Calculated properties

Ga4Al3P4As3 (R3m)
functional: PET-OMAD-S (machine-learned potential)
remark: without LO-TO splitting
highest zone-center phonon: 438 cm-1

Ta$_{2}$NbPO$_{10}$ (Cm, no. 8)
functional: DFT (PBEsol)
formation energy: -2.61 eV/atom

Ba2ZnS3 (Pnma), +0.8% biaxial strain in the (001) plane
functional: HISS
theoretical smallest direct gap: 3.282 eV
experiment: unstrained Ba2ZnS3 (Pnma): band gap 3.18 eV (powder, optical absorption spectrum)

Mn3ZnGe2 (P6/mmm), on the lattice of Mn3SnGe2
functional: DFT (r2SCAN)
density of states within about 0.2 eV of the Fermi level: 0.416 states/eV per atom
spin polarisation near the Fermi level: -18.16 %
largest spin moment on one atom: 2.991 μB

Sn$_{7}$S$_{2}$Se$_{2}$Te$_{3}$ (R$\bar{3}$m, no. 166), +2.4% biaxial strain parallel to (0001)
functional: PET-OMat-S (machine-learned potential)
volume: 29.4 Å³/atom

strontium chromium fluoride (SrCrF$_{4}$) (I4/mcm, no. 140), FM ordering
functional: PBEsol+SOC
magnetic moment: 0.67 μB/atom

hafnium ruthenium carbide (HfRu$_{3}$C) (Pm$\bar{3}$m, no. 221), +0.8% biaxial strain parallel to (110)
functional: DFT (PBEsol)
volume: 13.3 Å³/atom

η-AuSn4 (Ccce), +2% uniaxial strain along [010]
functional: DFT (r2SCAN)
lattice constant a: 6.451 Å
lattice constant b: 12.28 Å
lattice constant c: 6.499 Å
density: 8.670 g/cm³
mean distance to the nearest neighbour: 2.892 Å
shortest distance from Sn to its first shell of neighbours: 2.892 Å
experiment: AuSn4 (Ccce): a = 6.547, b = 11.757, c = 6.496 Å (X-ray diffraction, on the paper's own axes); unstrained AuSn4 (Aea2): density 8.931 g/cm³ (297.8 K, specific gravity of alloy at this composition)

YZnAl4 (F-43m)
functional: SevenNet-0 (machine-learned potential)
remark: without LO-TO splitting
highest zone-center phonon: 373 cm-1

bismuth telluride (BiTe) (Fm$\bar{3}$m, no. 225), -0.75% biaxial strain parallel to (001)
functional: PET-OMat-S (machine-learned potential)
volume: 34.0 Å³/atom
experiment: unstrained BiTe (Fm-3m): volume 33.85 Å³/atom (diffraction)

magnesium ruthenium palladium silicide (Mg$_{3}$RuPd$_{2}$Si$_{3}$) (P$\bar{6}$2m, no. 189)
functional: DFT (r2SCAN)
volume: 15.2 Å³/atom

Sb4N6Se (Pnnm), at 2 GPa
functional: DFT (PBEsol)
volume: 15.2 Å³/atom

SeO2 (Pmc21), +2% biaxial strain in the (010) plane
functional: HSE06+D3
strain normal to the (010) plane: -1.088 %

LuAuSnS3 (Cmcm)
functional: DFT (PBEsol)
formation energy: -1.01 eV/atom

HfCuPb intermetallic (Pnma, no. 62)
functional: DFT (PBEsol)
reflectance at 589 nm: 52.55 %
refractive index at 589 nm: 3.625
refractive index at 193 nm: 1.247
extinction coefficient at 193 nm: 2.619

Na2InNiF8 (P2/m), on the lattice of Ag2InNiF8
functional: rev-vdW-DF2
magnetic moment: 0.08 μB/atom

Hf2FeSi (Cmcm)
functional: DFT (r2SCAN)
formation energy: -0.51 eV/atom

Mg$_{6}$Zn$_{4}$Se$_{2}$TeS$_{7}$ (Pm, no. 6)
functional: PET-OMat-S (machine-learned potential)
shear modulus (Hill average): 20.24 GPa
Young's modulus (Hill average): 53.81 GPa
Poisson's ratio (Hill average): 0.329
longitudinal speed of sound in a polycrystal: 4.962 km/s
transverse speed of sound in a polycrystal: 2.505 km/s
elastic Debye temperature: 291.5 K

Sr$_{2}$Ni$_{3}$ intermetallic (P$\bar{3}$m1, no. 164)
functional: hybrid DFT (HSE06)
volume: 25.1 Å³/atom

TiAl$_{2}$ intermetallic (P6$_{4}$22, no. 181)
functional: PBEsol+DMFT
largest lasting moment of a d shell in the paramagnet: 0.380 μB
largest instantaneous moment of a d shell: 1.713 μB
mass enhancement of the quasiparticles: 1.233

Co2SmP2 (I4/mmm), -0.8% uniaxial strain along [001]
functional: SevenNet-0 (machine-learned potential)
volume: 14.4 Å³/atom

titanium tin selenide (Ti$_{2}$SnSe$_{6}$) (C2/m, no. 12)
functional: BEEF-vdW
formation energy: -0.80 eV/atom

NaRhS2 (P-3m1)
functional: hybrid DFT (HSE06)
remark: without LO-TO splitting
highest zone-center phonon: 337 cm-1

Ag$_{2}$SiSe$_{3}$ (Cmc2$_{1}$, no. 36)
functional: PBEsol+D3(BJ)
remark: doubtful: it includes the strain energy of another functional's geometry
formation energy: -0.12 eV/atom